Computed values

Hg3Ga2S6 in P2_1 by r2SCAN -> density 5.85 g/cm³, energy above competing phases 30 meV/atom, cohesive energy 2.72 eV/atom
LaPd in Cmcm by r2SCAN -> energy of formation -0.8 eV per atom [observed: formation enthalpy -150 kJ/mol (298 K, high temperature calorimetry)]
Lu7Zr8N16 in R-3m by PBEsol -> volume 12 Å³ per atom
Gd2CrO6 in C2/c by r2SCAN -> bulk modulus 95 GPa
Ca7Cu8ZnO16(101) surface in P4mm by r2SCAN -> surface energy 1.0 J/m²
RaB2O4(10-17) surface in R-3 by r2SCAN+rVV10 -> surface energy 0.6 J/m²
Bi4Sc4TiSn3O24 in Cmm2 by r2SCAN+rVV10 -> energy of formation -2.2 eV per atom
BaAg2GeS4(01-12) surface in P3_121 by r2SCAN+rVV10 -> surface energy 0.6 J/m²
Pt4Cu(100) surface in I4/m, sites: 1 by RPA, on RPBE's structures -> adsorption energy of S in the RPA -2.23 eV
Li2Mg2O3 in R-3m by r2SCAN -> volume 9 Å³ per atom
La3Y3IrGa2(10-10) surface in P-62m by PBEsol -> work function 2.7 eV
Co2MnSb(010) surface in Cmcm by r2SCAN -> surface energy 0.4 J/m²
thiospinel CuIr2S4 in Fd-3m by r2SCAN+rVV10 -> density 8.09 g/cm³, energy above competing phases -15 meV/atom, cohesive energy 5.01 eV/atom, states at Fermi level 0.54 per eV per atom [observed: density 7.84 g/cm³ (cuproiridisite)]
(H3O)2(N2O5)(NO3)2 in C2 by HSE06 -> computed least direct gap 5.19 eV
Ba2Al9 in Cmcm by revTPSS -> density 3.48 g/cm³, states at Fermi level 0.33 per eV per atom
KNb3O8 in Cmcm by r2SCAN -> mean surface energy of the equilibrium shape 0.45 J/m², share of the equilibrium shape on its main form of face 53 %, flatness of the equilibrium shape 3.07, elongation of the equilibrium shape 1.05, sphericity of the equilibrium shape 0.75, formation energy of a 5 nm particle -2.784 eV per atom
Sc3Ta2TlB8Bi in P3m1 by r2SCAN -> shear modulus 82 GPa, Young's modulus 197 GPa
Sn7Ge9O24 in R3 by r2SCAN -> energy of formation -1.7 eV per atom
Gd7Cu16TaO32 in C2 by r2SCAN+U (remark: the magnetic order is undecided) -> lead of parallel spins over the best other order 1 meV per magnetic atom
SrLuCuS3 in Cmcm, neutral S vacancy defect, S-rich by r2SCAN -> defect formation energy 4.0 eV
Rb2Pb2Ti2O7 in P-3m1 by DD-r2SCANH with spin-orbit coupling -> excess of the least direct gap over the band gap by DD-r2SCANH 0.13 eV
SrZn15S16 in Pm by r2SCANh -> density 4.03 g/cm³, energy above competing phases 38 meV/atom
delafossite LaCuO2 by r2SCAN -> computed least direct gap 2.77 eV
Sc2Ti6WN9 in R3m by r2SCAN -> net moment 0.0 μB per atom
MgAg6Al2 in P-3m1 by r2SCAN -> net moment 0.0 μB per atom
HfVAlC in P6_3mc by PBEsol -> bulk modulus 160 GPa
AgAlSnS4 in I-4, substitutional Be on the Al site by the study of a defect (r2SCAN, along one configuration coordinate) -> room-temperature width of the acceptor's emission band 0.29 eV, defect's Huang-Rhys factor 7.3
LuPa3N4 in P4/nmm by r2SCAN -> energy of formation -1.8 eV per atom
copper(II) selenide in P6_3mc by r2SCAN -> volume 20 Å³ per atom [observed: CuSe (P63/mmc): volume 19.31 Å³/atom (diffraction)]
LuTi8O6 in P2/m by r2SCAN -> shear modulus 117 GPa, Young's modulus 288 GPa
Ta6Ir2Pt5Sn7 in P1, interstitial He by r2SCAN (remark: in a cell of 20 atoms) -> binding energy of one added He atom -0.64 eV, volume that one added He atom takes up 2.2 Å³
TiO2 in Cmce by HSE06 -> computed band gap 3.6 eV [observed: TiO2 (anatase, I41/amd): band gap 3.3 eV (approximate value)]